First-principles data

Q: What does DFT-HSE06 give for CuO$_{8}$SiZn$_{5}$ in #71?
A: The magnetic moment is 0.07 μB per atom.

Q: What does DFT-r2SCAN give for tin niobate in #15?
A: The volume is 13.0 Å³ per atom.
In the lab, SnNb2O6 (C2/c) shows a volume of 12.87 Å³/atom (diffraction).

Task: estimate the BEEF-vdW result for F$_{4}$OTc in #15.
Answer: volume 15.5 Å³ per atom
In the lab, F4OTc (P63/m) shows a volume of 15.43 Å³/atom (diffraction).

Task: estimate the GFN1-xTB (tight binding) result for 4Ha-niobium(IV) selenide (remark: doubtful: it relaxed to a cell whose proportions differ from the given one's by over 8%).
Answer: volume 17.6 Å³ per atom
Experiment gives it a volume of 21.56 Å³/atom (diffraction).

Task: estimate the DFT-HSE06 result for Al$_{4}$CuIr$_{3}$ in #123.
Answer: density of states within about 0.4 eV of the Fermi level 0.157 states/eV per atom

Q: What does DFT-r2SCAN give for VS2 in Fd-3m?
A: The formation energy is -0.98 eV per atom.

Q: What does DFT-r2SCAN give for Mo2TiS6 in P-31m?
A: The density of states within about 0.2 eV of the Fermi level is 0.471 states/eV per atom.

Q: What does DFT-PBEsol give for tetragonal zirconium oxide (+0.75% shear, axes [100] and [001])?
A: The calculated band gap is 4.00 eV.
As measured, unstrained ZrO2 (tetragonal, P42/nmc) has a band gap of 5.8 eV.

Task: estimate the DFT (LDA) result for Ca$_{4}$O$_{10}$Zr$_{3}$ in #139.
Answer: electron effective mass 0.51 electron masses

Q: What does DFT-PBEsol give for NaO$_{4}$Se in #2?
A: The volume is 14.4 Å³ per atom.

Task: estimate the DFT-r2SCAN result for Al$_{5}$NbTi$_{6}$ in #65 (under biaxial strain of +2.4% in the (010) plane, other dimensions fixed).
Answer: energy relative to the unstrained cell 16.60 meV/atom and mean in-plane stress, positive in tension 6.393 GPa

Task: estimate the DFT-PBEsol result for Ba$_{2}$BiO$_{6}$Sc in #225.
Answer: bulk modulus 135 GPa

Q: What does rev-vdW-DF2 give for Hf$_{3}$S$_{5}$Te in #156 (under biaxial strain of +2.4% in the (0001) plane)?
A: The density of states within about 0.2 eV of the Fermi level is 0.229 states/eV per atom, the energy relative to the unstrained cell is 10.61 meV/atom and the mean in-plane stress, positive in tension is 3.018 GPa.

Task: estimate the DFT-PBEsol result for MoV2Te4 in C2/m (remark: doubtful).
Answer: magnetic moment 0.34 μB per atom

Task: estimate the HSE06+D3(BJ) result for C$_{8}$H$_{6}$S$_{2}$ in #14.
Answer: volume 11.5 Å³ per atom
Experimentally, it has a volume of 11.96 Å³/atom (173 K, diffraction).

Task: estimate the PET-OMat-S (machine-learned potential) result for cobalt monoaluminide in #166.
Answer: energy relative to the P213 structure 158.2 meV/atom

Q: What does DFT-HSE06 give for SrGaSiH in P3m1 (+1.2% biaxial strain in the (10-10) plane)?
A: The lattice constant c is 5.044 Å, the density is 4.044 g/cm³ and the strain normal to the (10-10) plane is -0.504 %.
In the lab, unstrained SrGaSiH (P3m1) shows a = 4.188, c = 5.003 Å (diffraction).

Q: What does DFT-r2SCAN give for Al$_{5}$CuNiPt in #99?
A: The calculated band gap is 0.00 eV.

Task: estimate the MACE-MPA-0 (machine-learned potential) result for AsKNa$_{2}$O$_{4}$ in #121.
Answer: volume 15.9 Å³ per atom

Q: What does HSE06+D3(BJ) give for C$_{5}$H$_{4}$N$_{2}$Se$_{2}$ in #11?
A: The volume is 11.7 Å³ per atom.

Q: What does DFT-r2SCAN give for copper(I) ferrite in #194 (ferromagnetic alignment) (remark: doubtful: it relaxed to a cell whose proportions differ from the given one's by over 8%)?
A: The volume is 11.4 Å³ per atom.
Measurements on CuFeO2 (R-3m) find a volume of 11.41 Å³/atom (diffraction).

Task: estimate the DFT (LDA) result for hexagonal FeGe in P6/mmm.
Answer: magnetic moment 0.57 μB per atom
As measured, FeGe (cubic B20, P213) has a saturation moment per atom of 0.5 μB.

Q: What does DFT-PBEsol give for PdAu2In6 in C2/m (C2/m order)?
A: The formation energy is -0.33 eV per atom.

Q: What does r2SCAN+D3(BJ) give for TaNb2MoS8 in Pmm2 (-0.5% uniaxial strain along [100])?
A: The volume is 19.0 Å³ per atom.